{"formula": "ordered Ga0.5Al0.5Se", "sg": "I4/mcm", "xc": "DFT-PBEsol", "atomic volume [Å³ per atom]": 22}
{"formula": "InGaAl2BP5", "sg": "Cm", "xc": "PET-OMAD-S (machine-learned potential)", "Voigt–Reuss–Hill shear modulus [GPa]": 46.99, "VRH Young's modulus [GPa]": 119.2, "Poisson's ratio (Voigt–Reuss–Hill average)": 0.268, "empirically estimated Vickers hardness [GPa]": 7.096, "longitudinal wave speed c_L in a polycrystal [km/s]": 6.503, "polycrystalline transverse sound velocity [km/s]": 3.660}
{"formula": "PbCd2Te3", "sg": "P3m1", "xc": "GLLB-SC", "theoretical direct band gap [eV]": 1.757}
{"formula": "WPO4", "sg": "Cmcm", "case": "under 15 GPa", "xc": "N12", "remark": "doubtful: the cells may be in different spin or electronic states, so their differences needn't come from the stated change", "atomic volume [Å³ per atom]": 10}
{"formula": "Ba2HgMoO6", "sg": "Fm-3m", "xc": "DFT (LDA)", "compression modulus [GPa]": 142}
{"formula": "NiAs-type MoN", "case": "shear strain of +1.8% between the [11-20] and [1-100] directions", "xc": "DFT (LDA)", "near-Fermi-level density of states (DOS, window half-width ≈ 0.2 eV) [states/eV per atom]": 0.450, "mean carrier speed at the Fermi energy [10⁵ m/s]": 7.152, "energy difference ΔE with respect to the unstrained lattice [meV per atom]": 1.956, "shear stress τ [GPa]": 3.602}
{"formula": "TaNi2Al2Ge", "sg": "I4/mmm", "xc": "HISS+SOC", "atomic volume [Å³ per atom]": 13}
{"formula": "γ-MgH2", "sg": "Pbcn", "case": "+0.8% uniaxial strain along [010]", "xc": "PBE0", "theoretical direct band gap [eV]": 5.688}
{"formula": "chalcopyrite LiGaTe2", "sg": "I-42d", "xc": "GW (G0W0 from PBE)", "theoretical band gap E_g [eV]": 2.6, "experiment": "band gap = 2.41 eV"}
{"formula": "La5AuS8", "sg": "I-4", "xc": "SevenNet-l3i5 (machine-learned potential)", "lowest optical phonon frequency at Γ (imaginary shown as negative) [1/cm]": -52.57}
{"formula": "ScHfP2", "sg": "R-3m", "xc": "MACE-MPA-0 (machine-learned potential)", "lowest optical phonon frequency at Γ (imaginary shown as negative) [1/cm]": 136.1}
{"formula": "Ag2VPO6", "sg": "C2/m", "case": "biaxially strained by +2% in the (100) plane", "xc": "DFT-PBEsol", "hole conductivity effective mass (directional harmonic mean) [m_e]": 2.473, "energy difference ΔE with respect to the unstrained lattice [meV per atom]": 5.316, "direction-averaged in-plane stress σ_ip (positive for tension) [GPa]": 3.709}